DFT results

α-cristobalite silicon(IV) oxide (P41212), (110) plane strained biaxially by +1%; DFT-HSE06; calculated smallest direct gap: 7.353 eV; energy relative to the unstrained cell: 0.433 meV/atom; mean in-plane stress, positive in tension: 0.454 GPa [measured: unstrained SiO2 (P42/mnm): optical gap 8.75 eV (single crystal, 290 K, optical absorption threshold)]
Y6MoO12 (R-3), +4.5% shear deformation between [11-20] and [1-100]; DFT-HSE06; calculated smallest direct gap: 3.703 eV
YSc2In2N5 (Cm), (001) plane strained biaxially by +4.5%; DFT-r2SCAN; calculated smallest direct gap: 1.737 eV
Pb4CdSTe4 (R3m), +1.2% shear deformation between [11-20] and [1-100]; DFT-HSE06; calculated smallest direct gap: 1.096 eV; energy relative to the unstrained cell: 0.159 meV/atom; shear stress: 0.151 GPa
YAlN2 (P2/m); evGW@r²SCAN; calculated smallest direct gap: 1.723 eV
Sc2O2Se (P-3m1), uniaxially strained by -2% along [0001]; DFT-HSE06; calculated smallest direct gap: 3.056 eV; energy relative to the unstrained cell: 3.719 meV/atom; uniaxial stress, positive in tension: -4.028 GPa
HfZr4S3Se7 (P3m1), +3% axial strain along [11-20] at fixed cross-section; HSE06+D3(BJ); calculated smallest direct gap: 1.508 eV
InGa2BAs3P (Cm); DFT-r2SCAN; calculated smallest direct gap: 0.327 eV
Ca2CdSO6 (R-3); DFT-HSE06; calculated smallest direct gap: 4.126 eV; hole mass (harmonic mean over directions): 2.384 m_e; shear modulus (Hill average): 43.85 GPa; Young's modulus (Hill average): 119.6 GPa; Poisson's ratio (Hill average): 0.363; longitudinal speed of sound in a polycrystal: 6.527 km/s
Mg2CdZnS4 (P-4m2); DFT-HSE06; calculated smallest direct gap: 3.414 eV
CdO (Fm-3m), -2.25% biaxial strain in the (110) plane, other dimensions held; DFT-HSE06; calculated smallest direct gap: 2.502 eV; energy relative to the unstrained cell: 14.29 meV/atom; mean in-plane stress, positive in tension: -8.233 GPa [measured: unstrained CdO (cubic, Fm-3m): smallest direct gap 2.27 eV]
CaGaH5 (P21), (001) plane strained biaxially by +1%; DD-r²SCANH+SOC; calculated smallest direct gap: 5.003 eV
Sc3In3GaN7 (R3m); DFT-HSE06; calculated smallest direct gap: 2.038 eV
YLuV2Se8 (I-4), +1.5% biaxial strain in the (001) plane; BLYP; calculated smallest direct gap: 0.200 eV
AlIn3GeO8 (Cm), constrained to the AlGa3GeO8 lattice; DFT-PBEsol; calculated smallest direct gap: 2.044 eV
Sc2InN3 (P-3m1), +1% axial strain along [0001] at fixed cross-section; DFT-HSE06; calculated smallest direct gap: 3.278 eV